DFT results

MS2 run on defect chalcopyrite zinc gallium selenide finished: formation energy = -0.64 eV/atom
optB86b-vdW run on CdSb [Pbca] finished: bulk modulus = 44 GPa
PET-OMat (a learned potential that was trained on PBE), at its own relaxed structure and not DFT's run on CrB-type ScSi [Cmcm] finished: volume = 18.2 Å³/atom
LDA, Reuss's bound, as under hydrostatic pressure run on α-As2Te3 [C2/m] finished: bulk modulus = 36 GPa [measured: bulk modulus 24 GPa (powder, high-pressure X-ray diffraction)]
PET-OMat, harmonic, on a structure that the potential relaxed and DFT didn't run on gallium arsenide (GaAs) (remark: without LO-TO splitting) finished: highest zone-center phonon = 252 cm-1 [measured: highest zone-centre phonon 268.2 cm⁻¹ (far-infrared ellipsometry)]
revPBE+D3 run on C2CoLu [Amm2, orthorhombic] finished: magnetic moment = 0.00 μB/atom
HSE06, corrected for spin-orbit coupling run on L12 Rh3Ta finished: formation energy = -0.81 eV/atom
r2SCAN+rVV10 run on sodium borohydride (NaBH4) [P4_2/nmc, tetragonal] finished: cohesive energy = 3.19 eV per atom
r2SCAN0 run on potassium nitrate phase II (remark: of the electrons alone, at long wavelengths) finished: refractive index = 1.42, birefringence = 0.149 [measured: refractive index 1.335 (at 589 nm, lower of two listed indices), size of the birefringence 0.172 (niter, single crystal, at 589 nm)]
PBE0 run on CdCsSe3Tb [Cmcm, orthorhombic] (remark: 4f levels left out) finished: computed least direct gap = 3.72 eV [measured: band gap 2.67 eV (single crystal, (010) face)]
DFT (PBEsol) run on hexagonal tantalum diboride finished: isotropic shear modulus = 211 GPa, isotropic Young's modulus = 520 GPa, isotropic Poisson's ratio = 0.229, elastic constant C11 = 626 GPa, elastic constant C12 = 147 GPa, elastic constant C13 = 216 GPa [measured: shear modulus 228 GPa (powder), Young's modulus 478 GPa (ceramic, 298 K, extrapolated to zero porosity)]
DFT (PBE) run on α-scandium finished: bulk modulus = 54 GPa [measured: bulk modulus 58.4 GPa (hcp, 298 K)]
rev-vdW-DF2 run on C15 Cr2Nb [Fd-3m, cubic] finished: formation energy = -0.03 eV/atom [measured: formation enthalpy -20.9 kJ/mol (cubic, 298 K)]
r2SCAN0 run on α-cobalt(II) iodide, cell and atomic positions from r²SCAN+U+rVV10 finished: computed band gap = 4.00 eV
HSE06+D3 run on palladium(II) selenide (PdSe) [P4_2/mbc, tetragonal] finished: computed least direct gap = 1.06 eV
RPBE run on EuP2Zn2 [P-3m1, trigonal] finished: spin moment of Eu = 6.76 μB
revTPSS run on cubic yttrium oxide [Ia-3, cubic] finished: lattice constant a = 10.628 Å [measured: a = 10.607 Å (cubic)]
DFT (PBE) run on rock-salt AgCl [Fm-3m] finished: longitudinal speed of sound = 3.08 km/s, transverse speed of sound = 1.13 km/s, Debye temperature = 136 K [measured: longitudinal speed of sound 3.132 km/s (rock salt, 293 K, Hill average of single-crystal constants, ultrasonic pulse), transverse speed of sound 1.194 km/s (rock salt, 293 K, Hill average of single-crystal constants, ultrasonic pulse), Debye temperature 180 K (calorimetric, fit at T near theta/2)]
RPBE run on CuAl2-type dimanganese boride finished: lattice constant a = 5.103 Å, lattice constant c = 4.203 Å [measured: a = 5.148, c = 4.208 Å (CuAl2 type, X-ray diffraction)]
RPBE run on Tl2BiP2S7 [C2/c] (remark: it relaxed far from the starting structure) finished: computed band gap = 2.26 eV
PBE+D3 run on BFe2O12P3 [P6_3/m, hexagonal] (remark: D3 may have made this false) finished: formation energy = -1.97 eV/atom
B3LYP run on La3Si2 [P4/mbm] finished: lattice constant a = 8.030 Å, lattice constant c = 4.562 Å [measured: a = 7.87, c = 4.5 Å]
PBE0 run on Ge3La5 [P6_3/mcm, hexagonal] finished: magnetic moment = 0.11 μB/atom
revTPSS run on Cu2Y [Imma, orthorhombic] finished: bulk modulus = 94 GPa
DFT (PBEsol) run on tetragonal barium tungstate finished: highest phonon at Γ with LO-TO splitting = 919 cm⁻¹
RPBE run on andradite garnet Ca3Fe2O12Si3 finished: lattice constant a = 12.321 Å [measured: a = 12.04 Å (garnet)]
r2SCAN meta-GGA run on molybdenum pentafluoride (MoF5) [C2/m, monoclinic] finished: spin moment of Mo = 0.49 μB
HSE06+D3 run on MgBr2 [P-3m1] finished: computed least direct gap = 5.63 eV [measured: band gap 8.2 eV]
BLYP run on Cu3K3S7Th2 [Cmcm, orthorhombic] finished: volume = 25.8 Å³/atom [measured: Cu3K3S7Th2 (Pbcn): volume 23.32 Å³/atom (273 K, diffraction)]
HSEsol run on Ca(OH)2 [P-3m1] (remark: without LO-TO splitting) finished: highest zone-center phonon = 3843 cm-1 [measured: highest zone-centre phonon 3637 cm⁻¹ (portlandite, powder, FTIR)]
r2SCAN+D4 run on C2NiY [Amm2, orthorhombic] finished: longitudinal speed of sound = 7.25 km/s, transverse speed of sound = 4.24 km/s, Debye temperature = 606 K [measured: C2NiY (Cm): Debye temperature 582 K (calorimetric, relaxation calorimetry)]
rVV10 run on α-GeTe [R3m] finished: computed least direct gap = 0.87 eV